Calculated properties

compound & symmetry & system & functional & remark & result & measured \\
\hline
4H-SnS$_2$ & - & scandium-for-tin substitution (Sc$_\text{Sn}$), on 1 of 8 sublattice sites & r2SCAN+D3(BJ) & - & a-axis lattice constant 3.682 Å; unit-cell parameter c 11.47 Å; mean distance between the dopant and its 6 nearest neighbours 2.574 Å; change in average atomic volume -2.511 % & - \\
MoCo$_2$Ni (100) surface & #119 & 3.5 Å thick & SCAN+rVV10 & doubtful & electronic DOS in a window of about ±0.2 eV centered on the Fermi energy 0.848 states/eV per atom; spin polarisation in the vicinity of the Fermi level -19.67 %; maximum local spin moment 1.818 μB & - \\
Hf2Nb2CN2 & Imm2 & - & DFT-r2SCAN & - & a-axis lattice constant 4.480 Å; lattice parameter b 4.484 Å; unit-cell parameter c 8.958 Å & - \\
ordered Cd$_{0.25}$Zn$_{0.75}$S$_{0.75}$Te$_{0.25}$ & #8 & phosphorus-for-sulfur substitution (P$_\text{S}$) (site 3 of 3), on 1 of 12 sublattice sites & DFT-PBEsol & doubtful & net spin magnetization integrated over the cell 0.111 μB; maximum local spin moment 0.061 μB & - \\
Co$_3$Cu & #156 & zinc-for-copper substitution (Zn$_\text{Cu}$) (site 3 of 3), x_Zn = 11.1% & BEEF-vdW & - & electronic DOS in a window of about ±0.4 eV centered on the Fermi energy 0.869 states/eV per atom; spin polarisation in the vicinity of the Fermi level -62.71 %; net spin magnetization integrated over the cell 43.19 μB; maximum local spin moment 1.648 μB & - \\
U2Ir2In & P4/mbm & Cd substituting for In, 1 in 6 & DFT-r2SCAN & doubtful: it includes the strain energy of another functional's geometry & substitutional energy 0.57 eV & - \\
NaAg$_2$AlF$_6$ & #148 & neutral interstitial hydrogen (H$_\text{i}$), 30-atom simulation cell & r2SCAN+D3(BJ) & - & net spin magnetization integrated over the cell 1 μB; maximum local spin moment 0.242 μB & - \\
Ir$_2$RhCo$_3$ (11$\bar{2}$0) surface & #156 & 6.6 Å thick & DFT-HSE06 & doubtful & electron work function 4.37 eV & - \\
Ca$_3$WN$_3$ & #176 & oxygen-for-nitrogen substitution (O$_\text{N}$), on 1 of 12 sublattice sites & DFT-r2SCAN & - & substitutional energy -2.14 eV & - \\
MnCo$_5$ & #123 & - & PBEsol+DMFT & - & calculated VBM–CBM gap 0.00 eV & - \\
V$_2$Ru & #139 & iron-for-ruthenium substitution (Fe$_\text{Ru}$), on 1 of 9 sublattice sites & DFT-PBEsol & - & substitutional energy 0.53 eV & - \\
WRhPt & #44 & - & r2SCAN+SOC & doubtful: it includes the strain energy of another functional's geometry & formation energy -0.29 eV/atom & - \\
Rb$_4$Zn$_2$PbSn & #38 & - & PBE0 & - & calculated largest energy gap near the Fermi level 1.493 eV; calculated energy gap between occupied and unoccupied states 1.493 eV & - \\
MoNiAs (10$\bar{1}$0) surface & #189 & 10.3 Å thick & DFT-HSE06 & doubtful: it includes the strain energy of another functional's geometry & surface energy per unit area 1.95 J/m2 & - \\
FeBiSbF$_8$ & #8 & - & r2SCAN+rVV10 & - & magnetic moment 0.36 μB per atom & - \\
Zr$_2$TiNb$_3$N$_6$ & #156 & neutral titanium-on-niobium antisite defect (Ti$_\text{Nb}$) (site 2 of 3), 48-atom simulation cell & DFT-PBEsol & - & electronic DOS in a window of about ±0.4 eV centered on the Fermi energy 0.373 states/eV per atom & - \\
Cu$_2$HgSnSe$_4$ & #31 & gallium-for-tin substitution (Ga$_\text{Sn}$), on 1 of 4 sublattice sites & DFT-HSE06 & - & calculated largest energy gap near the Fermi level 0.379 eV; calculated energy gap between occupied and unoccupied states 0.000 eV & undoped Cu2HgSnSe4 (tetragonal, I-42m): band gap 0.17 eV \\
L12 MnNi3 & Pm-3m & - & r2SCAN+rVV10 & - & electronic DOS in a window of about ±0.4 eV centered on the Fermi energy 0.670 states/eV per atom; spin polarisation in the vicinity of the Fermi level -21.67 %; maximum local spin moment 3.594 μB & ordered moment 3.18 μB (powder, for Mn, ordered, W = 0.905, neutron diffraction) \\
Ca$_2$ZnNAs & #123 & silicon-for-arsenic substitution (Si$_\text{As}$), on 1 of 6 sublattice sites & BEEF-vdW & doubtful: it includes the strain energy of another functional's geometry & substitutional energy 1.96 eV & - \\
LaPd4In2 & I4/mmm & (101) surface, 13.1 Å film & DFT-r2SCAN & - & electronic DOS in a window of about ±0.2 eV centered on the Fermi energy 0.451 states/eV per atom & - \\
HgGeSe (100) surface & #11 & 11.8 Å thick & SCAN+rVV10 & - & calculated VBM–CBM gap 0.19 eV & - \\
Ca3InO & P63/mmc & (11-20) surface, 10.2 Å film & DFT-r2SCAN & - & electron work function 3.38 eV & - \\
HfZr2TiS8 & - & neutral S vacancy (site 1 of 8) in a sheet, 36-atom cell, from the pure elements & PET-OMat-S (machine-learned potential) & - & energy of formation 2.21 eV & - \\
BaY2NiO5 & Immm & - & DFT-PBEsol & not the ground state; doubtful & volume 13.2 Å³ per atom & volume 13.65 Å³/atom (diffraction) \\